Simulation summary

FrLuSe2 in R-3m, +1.6% biaxial strain in the (10-10) plane by r²SCAN => volume 32.8 Å³/atom
HfOsCoGa in F-43m by r²SCAN => volume 14.5 Å³/atom
Cr2NiPt5 in I4/mmm by MACE-MPA-0 (machine-learned potential) => volume 14.6 Å³/atom
In2AlNAs2 in Cm by HSE06 => volume 21.4 Å³/atom
Sn3Si4C3 in R3m, +1% biaxial strain in the (0001) plane by HSE06 => volume 18.0 Å³/atom
PtIn2 in Fm-3m by HSE06 => volume 21.9 Å³/atom [measured: volume = 21.48 Å³/atom (diffraction)]
CsRbHgF6 in P3m1 by LDA => volume 16.1 Å³/atom
LiNbIrIn in F-43m by r²SCAN => volume 15.9 Å³/atom
Sr3LaFe4C4 in I4mm by r²SCAN => volume 17.9 Å³/atom
TiV2S4Se2 in P-3m1 by rVV10 => volume 19.5 Å³/atom
SrClBr in R-3m by optB88-vdW => volume 31.1 Å³/atom
ordered Sn0.2Si0.8 in C2/m by GFN1-xTB (tight binding) => volume 23.6 Å³/atom